First-principles data

With r2SCAN, we obtain for tetragonal Ge₂Hf (I4₁/amd, #141) a volume per atom of 18 A^3/atom. When Ge2Hf (Cmcm) is measured, the volume is 18.03 Å³/atom (diffraction).
With r2SCAN, we obtain for pyrochlore O₇Ti₂Y₂ a volume per atom of 12 A^3/atom. When it is measured, the volume is 11.70 Å³/atom (293 K, diffraction).
Calculations on trigonal F₉Sn₂Ta (P3̄m1, #164) with r²SCAN+rVV10 yield a volume per atom of 17 A^3/atom.
Calculations on cherepanovite (AsRh) with r2SCAN yield a volume per atom of 16 A^3/atom. In experiments on it, the volume is 15.09 Å³/atom (diffraction).
With r2SCAN, we obtain for rhombohedral Ca₃MoO₆ (R3̄, #148) a volume per atom of 14 A^3/atom.
With r2SCAN, we obtain for tetragonal CdMgS₄Zn₂ (I4̄2m, #121) a volume per atom of 22 A^3/atom.
Calculations on AlPS4 (I-4) with HSE06 yield a volume per atom of 23 A^3/atom. Experiment gives AlPS4 (P222) a volume of 23.99 Å³/atom (diffraction).
With PBE0, we obtain for Lu8YAl7O24 (P-1) (no spin) a volume per atom of 10 A^3/atom.
Calculations on hexagonal K₂NbTaTe₄ (P6̄m2, #187) with r²SCAN+rVV10 yield a volume per atom of 28 A^3/atom.
Calculations on HfZr2PS4 (R-3m) with r2SCAN yield a volume per atom of 22 A^3/atom.
With r2SCAN, we obtain for tetragonal KMnS₂ (I4̄m2, #119) a volume per atom of 23 A^3/atom.
With r2SCAN, we obtain for rhombohedral HfPt₃ (R3̄m, #166) a volume per atom of 16 A^3/atom. Experiment gives HfPt3 (P63/mmc) a volume of 15.83 Å³/atom (diffraction).